| Formula | Symmetry | measured | Functional | Remark | Result |
|---|---|---|---|---|---|
| LaGe | Cmcm | - | r²SCAN | - | energy of formation -0.94 eV/atom |
| GaBaGe(10-14) surface | P6_3/mmc, no. 194 | - | r²SCAN | on (10−14), N next to Ba, H to Ga | energy of NH3's fragments side by side in r2SCAN -0.58 eV |
| GaZrY | I4/mmm, no. 139 | - | r²SCAN | the magnetic order is undecided | largest atomic moment 0.14 μB; magnetisation 0.00 T; size of the spin polarisation at Fermi level 7 %; lead of parallel spins over the best other order 2 meV per magnetic atom |
| Hg3Tl2Se4 | C2/c, no. 15 | volume = 27.26 Å³/atom (293 K, diffraction) | r2SCAN+rVV10 | - | volume 27.7 Å³/atom |